1. ZrS2 (space group R-3m): HSE06+D3 theoretical lowest direct bandgap 2.575 eV, hole effective mass (harmonic mean over directions) 0.833 m0
2. LiCdInSe3 (space group Cm), (010) surface, 8.4 Å film: HSE06 hybrid DFT theoretical lowest direct bandgap 2.697 eV
3. HgSb$_{2}$(1 1 0) surface (space group I4$_{1}$/amd), 8.2 Å film: HSE06 hybrid DFT theoretical lowest direct bandgap 0.886 eV
4. Cd5STe4 (space group Cm), (010) surface, 9.0 Å film: r2SCAN+D4 theoretical lowest direct bandgap 1.856 eV
5. Ba3Zn2P4 (space group C2/m), (010) surface, 6.5 Å film: HSE06 hybrid DFT (remark: doubtful: the gap is so narrow that the bands may be crossed or inverted) theoretical lowest direct bandgap 0.079 eV
6. Na$_{2}$Li$_{2}$HfO$_{4}$(0 0 1) surface (space group C2/m), 18.4 Å film: DFT (PBEsol) (remark: doubtful: two programs disagree under PBEsol) theoretical lowest direct bandgap 3.107 eV
7. RuGa$_{2}$ (space group Fddd): DFT (PBEsol) (remark: doubtful: the gap is so narrow that the bands may be crossed or inverted) theoretical lowest direct bandgap 0.972 eV
8. YGe$_{2}$NbO$_{6}$(0 1 0) surface (space group Amm2), 9.3 Å film: HISS theoretical lowest direct bandgap 4.465 eV
9. monoclinic ZrO$_{2}$ (space group P2$_{1}$/c): r2SCAN+D3(BJ)-ATM theoretical lowest direct bandgap 4.207 eV [measured: smallest direct gap 5.3 eV (monoclinic, electron energy loss spectroscopy)]
10. KHSeO$_{3}$ (space group P$\bar{1}$): r2SCAN+D4 theoretical lowest direct bandgap 4.986 eV
11. Si$_{4}$CGe$_{3}$(1 0 0) surface (space group I$\bar{4}$2m), 10.5 Å film: DFT (PBEsol) (remark: doubtful: the gap is so narrow that the bands may be crossed or inverted) theoretical lowest direct bandgap 0.071 eV
12. Ga$_{4}$SeS$_{3}$ (space group C2/m): HSE06+D3 theoretical lowest direct bandgap 2.454 eV
13. Pb$_{6}$Se$_{5}$(0 1 0) surface (space group C2/m), 6.3 Å film: HSE06 hybrid DFT theoretical lowest direct bandgap 0.257 eV
14. AgAuCl$_{4}$ (space group C2/c): HISS+SOC theoretical lowest direct bandgap 2.824 eV
15. Sr4SbBr5 (space group C2/m), (010) surface, 4.6 Å film: HISS theoretical lowest direct bandgap 2.294 eV
16. CuSnBiSe3 (space group P21/m), (010) surface, 8.1 Å film: DFT (PBEsol) theoretical lowest direct bandgap 0.600 eV
17. Sc2CF2 (space group R-3m), sheet, 3 layers: DFT-LDA theoretical lowest direct bandgap 1.327 eV
18. HgZnSSe (space group P2221): WC (remark: doubtful: the gap is so narrow that the bands may be crossed or inverted) theoretical lowest direct bandgap 0.113 eV
19. Pb$_{4}$SnS$_{2}$Se$_{3}$(0 1 0) surface (space group Cm), 6.4 Å film: HSE06 hybrid DFT theoretical lowest direct bandgap 1.156 eV
20. chalcopyrite LiAlTe$_{2}$(1 1 0) surface, 11.2 Å film: LAK theoretical lowest direct bandgap 2.636 eV
21. SbGaTe$_{3}$ (space group P2$_{1}$/m), free-standing 2D crystal, 2 layers: HSE06+D3 theoretical lowest direct bandgap 0.893 eV
22. GeSbSe (space group C2/m), free-standing 2D crystal, 2 layers: HSE06+D3 theoretical lowest direct bandgap 1.349 eV
23. Sn$_{2}$InSbTe$_{5}$ (space group P2$_{1}$): HSE06 hybrid DFT theoretical lowest direct bandgap 1.373 eV
24. SrWO$_{4}$(0 1 0) surface (space group Cmc2$_{1}$), 14.5 Å film: DFT (PBEsol) theoretical lowest direct bandgap 2.580 eV
25. Mg$_{2}$Cd$_{3}$S$_{3}$Se$_{2}$(1 0 0) surface (space group Imm2), 6.2 Å film: HSE06 hybrid DFT theoretical lowest direct bandgap 2.645 eV
26. HfW$_{2}$O$_{8}$ (space group P$\bar{3}$m1), free-standing 2D crystal, 2 layers: HISS theoretical lowest direct bandgap 6.215 eV
27. double perovskite Ba$_{2}$CaTeO$_{6}$(1 1 0) surface, 8.9 Å film: MS0 theoretical lowest direct bandgap 2.789 eV
28. LaCuO$_{3}$(1 0 0) surface (space group Pbcm), 8.0 Å film: HSE06 hybrid DFT theoretical lowest direct bandgap 2.258 eV
29. HfSnSSe$_{3}$ (space group Pm), free-standing 2D crystal, 3 layers: HSE06+D3(BJ) theoretical lowest direct bandgap 1.329 eV
30. In$_{5}$GaAs$_{2}$Sb$_{4}$ (space group C2): HISS theoretical lowest direct bandgap 0.377 eV, hole effective mass (harmonic mean over directions) 0.065 m0
31. Ca$_{4}$BiTe$_{2}$Br(1 0 0) surface (space group I4/mmm), 15.7 Å film: HSE06 hybrid DFT theoretical lowest direct bandgap 1.875 eV
32. Ga3PAs2, (010) film, about 10 Å thick ({10-10} on the underlying hexagonal axes): HSEsol theoretical lowest direct bandgap 1.785 eV